DFT results

[GGA-PBEsol] W2PtPd3, (110) film, about 9 Å thick (on the ordered crystal's own axes), with Ag for the outermost Pd: work function = 5.05 eV
[r²SCAN] monoclinic Au5In2(100) (C2/c), t_film = 13.1 Å (remark: doubtful): density of states within about 0.2 eV of the Fermi level = 0.321 states/eV per atom
[GGA-PBEsol] tetragonal LaNi2Si2(100) (P4/nmm), t_film = 6.1 Å: density of states within about 0.2 eV of the Fermi level = 0.714 states/eV per atom
[mBEEF] rhombohedral In3La2MgSr2 (R3m): calculated band gap = 0.00 eV
[r²SCAN] CuTa2W, film with its surfaces parallel to the (110) planes, approx. thickness 9 Å, Rh instead of the outermost Cu: density of states within about 0.2 eV of the Fermi level = 0.785 states/eV per atom
[mBJ] monoclinic AgBiCuK4Sb (Cm) (remark: doubtful): hole mass (harmonic mean over directions) = 2.067 m_e
[r²SCAN+D3(BJ)] rhombohedral Cl6Cu2Mo (R3), two-dimensional (2D) nanosheet, layer count 1: formation energy = -0.85 eV/atom
[HSE] monoclinic BiGePd(100) (C2/m), t_film = 13.1 Å: work function = 4.20 eV
[r²SCAN] tetragonal AlPdRhZr (I-4m2), neutral Zr vacancy, 32-atom supercell (remark: doubtful: the average over energy may be far from the value at the Fermi level itself, and can even change the other way): density of states within about 0.4 eV of the Fermi level = 0.432 states/eV per atom
[HSE06@PBE] monoclinic Ge3O8Si (C2): calculated widest gap near the Fermi level = 5.818 eV, calculated gap between filled and empty levels = 5.818 eV
[r²SCAN] monoclinic Cu2HgSe2SiTe2 (C2): lattice constant a = 12.72 Å, lattice constant b = 5.966 Å, lattice constant c = 5.944 Å
[PET-MAD-S 1.6 (machine-learned potential)] TaN (I41md): volume = 10.8 Å³/atom [observed: TaN (P6/mmm): volume = 11.28 Å³/atom (diffraction)]
[MACE-MPA-0 (machine-learned potential)] orthorhombic NP4Sc4Ta (Immm): elastic Debye temperature = 527.1 K
[r²SCAN+SOC] tetragonal Br2Cl4Cs2Ir(100) (I4/mmm), t_film = 3.7 Å (remark: doubtful): largest spin moment on one atom = 0.046 μB
[OFR2] tetragonal BiTi7 (I4/mmm), Nb-on-Ti substitution (next to 4 Bi and 8 Ti), on 1 of 28 sublattice sites (remark: doubtful: it includes the strain energy of another functional's geometry): substitution energy = 0.50 eV
[LDA] Sc4AsPSe2 (P2/m): density of states within about 0.4 eV of the Fermi level = 0.419 states/eV per atom
[LDA] cubic BiInNi(110) (F-43m), t_film = 4.5 Å: work function = 4.12 eV
[LDA] Ba2PtCuSb2 (P-6m2), neutral C interstitial, 24-atom cell, from the pure elements (remark: doubtful: it includes the strain energy of another functional's geometry): formation energy = 3.04 eV
[GGA-PBEsol] orthorhombic AsBaCaCdP(110) (Cmc2_1), t_film = 12.7 Å: surface energy = 0.92 J/m2
[GGA-PBEsol] tetragonal GaGeLaPd2(100) (P4/nmm), t_film = 8.6 Å: work function = 3.98 eV
[r²SCAN+D3(BJ)] monoclinic Al2GaInS2Se2 (Cm): formation energy = -0.78 eV/atom
[BEEF-vdW] TaMoN (R3m), (11-20) surface, 4.4 Å film: density of states within about 0.2 eV of the Fermi level = 0.558 states/eV per atom
[r²SCAN] Ca3LaZn8 (P3), neutral Zn vacancy (site 3 of 4), 36-atom cell: mean outward shift of the defect site's first shell of neighbours = 0.005 Å, largest shift of a host atom = 0.136 Å
[r²SCAN+D3(BJ)-ATM+SOC] tetragonal Al2BiPd9 (P4/mmm), neutral Pd vacancy (site 1 of 4), 48-atom supercell: density of states within about 0.4 eV of the Fermi level = 0.558 states/eV per atom